First-principles data

* intermetallic PmAl3 (P63/mmc), (0001) face: DFT (r2SCAN) surface energy per unit area 1.39 J/m2
* calcium silicide (Ca5Si3) (I4/mcm): DFT (r2SCAN) E_form -0.56 eV atom⁻¹; vs measured: formation enthalpy -0.5731 eV/atom (powder, 298 K, Knudsen effusion mass spectrometry and microbalance)
* calcium osmium oxide (Ca18OsO19) (R-3): DFT (r2SCAN) magnetic moment 0.00 Bohr magnetons per atom
* titanium tantalum carbide (TiTaC2) (P63/mmc): DFT (r2SCAN) magnetic moment 0.00 Bohr magnetons per atom
* K2Sc6Se6S3 (P63/mcm): DFT (r2SCAN) bulk modulus B0 46 GPa
* intermetallic LiTa3Os4 (I41/amd), (212) face: DFT (r2SCAN) workfunction 4.11 eV
* CaB2C2 (P4/mbm): DFT-PBEsol E_form -0.33 eV atom⁻¹
* Ga5V4O16(PO4)·H2O (P1): DFT (r2SCAN) shear modulus μ 14 GPa, tensile modulus 33 GPa
* calcium bismuth oxide (CaBi2O6) (I4/m): DFT (r2SCAN) magnetic moment 0.00 Bohr magnetons per atom
* Y6HfTcSi8O28 (P1), (101) face: DFT (r2SCAN) (remark: may be polar) surface energy per unit area 1.16 J/m2
* Ca4ScGaAl2O10 (P21/c), (010) face: DFT (r2SCAN) valence band maximum below the vacuum level 6.09 eV
* LiGaSiO4 (Imma), (110) face: DFT (r2SCAN) valence band maximum below the vacuum level 6.36 eV
* α-elemental cerium (Fm-3m), (311) face: DFT (r2SCAN) workfunction 3.30 eV; vs measured: Ce (fcc, Fm-3m): work function 2.9 eV
* Sb3TeBr7 (P3m1): vdW-DF3-opt2 V/N 33.2 Å³/atom
* Sc2Zr3C4Cl2 (P-3m1): DFT (r2SCAN) density ρ 4.71 g/cc, cohesive energy Ec 6.65 eV atom⁻¹, N(EF) 0.125 per eV per atom
* OsIrSiP7 (Pc), (010) face: DFT (r2SCAN) valence band maximum below the vacuum level 5.52 eV
* NiP (P63/mmc), (20-21) surface, no spin: DFT (r2SCAN) surface energy per unit area 1.04 J/m2
* Rb2(NO2)Br (Pbca): DFT (r2SCAN) self-trapping energy for holes 1.48 eV, ε_STH − ε_VBM 3.06 eV
* La2Ni2Zn (Immm): DFT (r2SCAN) V/N 20.3 Å³/atom
* yttrium iron germanide (YFeGe2) (P21/m): DFT (r2SCAN) density ρ 6.59 g/cc, energy relative to competing phases 81 meV/atom, cohesive energy Ec 4.61 eV atom⁻¹, N(EF) 0.49 per eV per atom
* L12 Pt3Cd, (221) face: DFT (r2SCAN) workfunction 4.86 eV
* thallium barium molybdenum oxide (TlBa4Mo5O20) (I41/a): r2SCAN+U calculated bandgap 0.42 eV
* copper zinc gallium telluride (CuZn2GaTe4) (Pc), (210) face: DFT (r2SCAN) surface energy per unit area 0.31 J/m2
* ordered ScTe0.5Se0.5 (Fd-3m): DFT (r2SCAN) V/N 22.9 Å³/atom